Formula & Space group & Case & Method & Remark & Result & lab value \\
\hline
trigonal ordered In$_{0.5}$Ga$_{0.5}$P & P3m1, no. 156 & +2.4% uniaxial strain along [0001] & PET-OMAD-S (machine-learned potential) & - & average volume per atom 23.1 Å³/atom & - \\
InAl2P2As & I-4m2 & +3% biaxial strain in the (001) plane & GFN1-xTB (tight binding) & - & average volume per atom 23.2 Å³/atom & - \\
cubic V & Im$\bar{3}$m, no. 229 & -1% biaxial strain in the (001) plane & DFT-PBEsol & - & average volume per atom 12.8 Å³/atom & unstrained V (Im-3m): volume = 13.85 Å³/atom (300 K, diffraction) \\
Li3Sb & Fm-3m & -1.5% uniaxial strain along [111] & DFT-r2SCAN & - & calculated min. direct gap 3.134 eV & Li3Sb (Fm-3m): smallest direct gap = 3.1 eV (film, optical) \\
ZnSe & - & - & DFT-r2SCAN & - & average volume per atom 22.7 Å³/atom & volume = 22.55 Å³/atom (diffraction) \\
trigonal AuCuPd$_{2}$ & P3m1, no. 156 & - & WC & - & density of states within about 0.2 eV of the Fermi energy 0.753 states/eV per atom; mean magnitude of the group velocity on the Fermi surface 4.226 10⁵ m/s & - \\
GeC & R-3m & - & DFT-PBEsol & - & average volume per atom 12.2 Å³/atom & - \\
tetragonal AlGa$_{2}$N$_{3}$ & I$\bar{4}$m2, no. 119 & -1% biaxial strain in the (001) plane & DFT-PBEsol & - & calculated energy band gap 2.42 eV & AlGa2N3 (alloy, P63mc): band gap = 4.09 eV (film, photoluminescence peak) \\
hexagonal K$_{3}$Sb & - & - & GW (G0W0@PBE) & doubtful: differences from other cells or methods may come from unequal k-meshes, smearings or other settings & calculated min. direct gap 0.831 eV & band gap = 1.1 eV (hexagonal, n-type photocathode) \\
AlBP2 & P3m1 & - & DFT-HSE06 & - & calculated energy band gap 1.07 eV & - \\
tetragonal Pb$_{2}$SnLa & P4/mmm, no. 123 & - & PET-OMAD-S (machine-learned potential) & - & formation energy per atom -0.44 eV atom⁻¹ & - \\
trigonal PdTe$_{2}$ & P$\bar{3}$m1, no. 164 & -0.8% biaxial strain in the (0001) plane & SevenNet-0 (machine-learned potential) & - & total energy per atom referenced to zero strain 0.519 meV atom⁻¹; mean biaxial stress (tension positive) -0.400 GPa & - \\
vacancy-ordered double perovskite PtCs$_{2}$I$_{6}$ & - & - & PET-MAD-S 1.6 (machine-learned potential) & - & Hill-averaged shear modulus G$_{H}$ 5.86 GPa; E$_{Hill}$ 14.52 GPa; C11 14.83 GPa; C12 6.54 GPa; C44 7.38 GPa; Voigt-Reuss-Hill Poisson ratio ν$_{VRH}$ 0.240 & - \\
nitratine (NaNO$_{3}$) & - & - & B3LYP & - & calculated energy band gap 5.28 eV & - \\
cubic C & Fd$\bar{3}$m, no. 227 & +1.6% biaxial strain in the (001) plane & DFT-PBE & - & orientationally averaged effective hole mass (harmonic average) 0.336 m_e; total energy per atom referenced to zero strain 10.11 meV atom⁻¹; mean biaxial stress (tension positive) 17.25 GPa & C (diamond, Fd-3m): hole mass = 1.1 m_e (single crystal, effective mass from Hall data, natural p-type, Hall measurements) \\
alpha-MoB2 & P6/mmm & - & PET-MAD-S 1.6 (machine-learned potential) & - & C44 144.3 GPa; Voigt-Reuss-Hill Poisson ratio ν$_{VRH}$ 0.233; longitudinal acoustic velocity (polycrystalline average) 7.415 km s⁻¹; transverse elastic wave velocity in the polycrystal 4.377 km s⁻¹; θ$_{D}$ from elastic constants 700.5 K & MoB2 (phase not stated): Debye temperature = 534 K (calorimetric, low-temperature heat capacity) \\